Formula & Symmetry & System & experiment & Theory & Remark & Result \\
\hline
tetragonal RuTaAl2 & I4/mmm & - & - & DFT-PBEsol & - & formation enthalpy -0.18 eV per atom \\
D022 TiAl3 & I4/mmm & -2% uniaxial strain along [110] & - & DFT-PBEsol & - & V/N 15.3 Å³ per atom \\
hexagonal SiSn & P-6m2 & - & - & DFT-r2SCAN & - & formation enthalpy 0.13 eV per atom \\
cubic La4SbP3 & Pm-3m & - & - & DFT-PBE & - & V/N 29.8 Å³ per atom \\
orthorhombic CaCl2 & Pnnm & - & band gap = 10.5 eV (single crystal, XPS and quantum yield) & HSE06@PBE & - & computed band-gap energy 7.22 eV \\
rhombohedral CaCAs2 & R-3m & - & - & DFT-PBEsol & - & formation enthalpy 0.33 eV per atom \\
rhombohedral AlBN2 & R3m & +3% biaxial strain parallel to (0001), zero out-of-plane strain & - & DFT-PBEsol & - & average nearest-neighbor distance 1.675 angstrom; shortest N–X distance (X in the first shell) 1.522 angstrom; first-shell N bond distance (max.) 1.897 angstrom \\
L12 Pd3Pt & - & - & - & DFT-PBEsol & - & θ_D from elastic constants 280.8 K \\
tetragonal SnGeO4 & I-4m2 & -4.5% (100) biaxial strain & - & DFT-PBEsol & - & V/N 11.4 Å³ per atom \\
tetragonal PdRh & P4/mmm & - & - & PET-OMAD-S (machine-learned potential) & - & V/N 14.0 Å³ per atom \\
Mg2SiO4 & Fd-3m & -1.6% biaxial strain in the (001) plane & unstrained Mg2SiO4 (forsterite, Pnma): band gap = 8.4 eV (single crystal) & HSE06@PBE & - & computed min. direct gap 7.138 eV \\
trigonal SrGaSnH & P3m1 & uniaxial [0001] strain of +3% & unstrained SrGaSnH (P3m1): volume = 22.59 Å³/atom (diffraction) & DFT-r2SCAN & - & V/N 22.6 Å³ per atom \\
monoclinic Na3Sc2InS6 & C2/m & - & - & DFT-PBEsol & - & longitudinal wave velocity of the polycrystalline aggregate 5.516 km s⁻¹; polycrystalline transverse sound velocity 3.196 km s⁻¹; θ_D from elastic constants 388.6 K \\
rhombohedral TlBiS2 (thallium bismuth sulfide) & R-3m & at a pressure of 6 GPa & TlBiS2 (R-3m) at ambient pressure: volume = 26.59 Å³/atom (295 K, diffraction) & PET-OMAD-S (machine-learned potential) & - & V/N 23.4 Å³ per atom \\
cubic SrF2 & Fm-3m & +0.75% biaxial strain in the (110) plane & unstrained SrF2 (Fm-3m): volume = 16.26 Å³/atom (diffraction) & WC & - & V/N 16.1 Å³ per atom \\
trigonal GeSi3 & P3m1 & -0.8% (0001) biaxial strain & - & DFT-PBEsol & doubtful: the gap is so narrow that the bands may be inverted & hole conductivity effective mass (directional harmonic mean) 0.207 m_e \\
tetragonal MoP (molybdenum phosphide) & I4_1md & fixed TaP cell & - & WC & - & DOS near E_F (about ±0.2 eV) 0.656 states/eV per atom; Fermi velocity averaged over the Fermi surface 3.772 10⁵ m/s \\
tetragonal RbInTe2 & I4/mcm & - & - & PET-OMAD-S (machine-learned potential) & - & Voigt–Reuss–Hill shear modulus 9.16 GPa; aggregate Young's modulus Y (VRH) 22.58 GPa; second-order elastic constant C11 21.26 GPa; second-order elastic constant C12 3.43 GPa; second-order elastic constant C13 12.56 GPa; second-order elastic constant C33 42.56 GPa \\
hexagonal tantalum diboride & - & at a pressure of 4 GPa & - & DFT-PBEsol & - & DOS near E_F (about ±0.2 eV) 0.316 states/eV per atom; Fermi velocity averaged over the Fermi surface 9.031 10⁵ m/s; intraband plasma frequency ω_p (isotropic average) 9.339 eV; ω_p (basal plane) 9.213 eV; Drude plasma energy ħω_p along the c axis 9.586 eV; directionally averaged resistivity–mean free path product 5.605 10⁻¹⁶ Ω m² \\
tetragonal Zn4SeTe3 & P-4m2 & - & - & PET-OMAD-S (machine-learned potential) & - & bulk modulus K 51 GPa \\
tetragonal CdZnS2 & P-4m2 & +2.4% (001) biaxial strain & - & DFT-PBEsol & - & V/N 22.1 Å³ per atom \\
wurtzite cadmium sulphide & P6_3mc & - & thermal conductivity = 0.16 W/(cm K) (283 K), thermal conductivity = 14 W/(m K) (greenockite, in the basal plane), thermal conductivity = 0.2 W/(cm K) (wurtzite, along c) & PET-OMat-S (machine-learned potential) & - & lowest ω_opt(Γ) (< 0 if imaginary) 43.92 cm⁻¹; direction-averaged lattice contribution to the thermal conductivity at 300 K 15.18 W/(m K); lattice thermal conductivity perpendicular to the c axis at 300 K 14.45 W/(m K); lattice thermal conductivity κ_L along c at 300 K 16.65 W/(m K); isotropic average of the lattice thermal conductivity tensor at 300 K in the absence of isotopic disorder 15.89 W/(m K) \\
alpha-zirconium & - & +2% (0001) biaxial strain & - & DFT-PBEsol & - & bulk resistivity × MFP, basal plane 15.08 10⁻¹⁶ Ω m²; product of resistivity and electron mean free path along the c direction 11.10 10⁻¹⁶ Ω m²; energy difference ΔE with respect to the unstrained lattice 8.748 meV/atom; mean in-plane normal stress in the tension-positive convention 2.979 GPa \\
cubic Cu4Br3Cl & P-43m & - & - & DFT-PBE & - & effective mass of electrons 0.14 m_e \\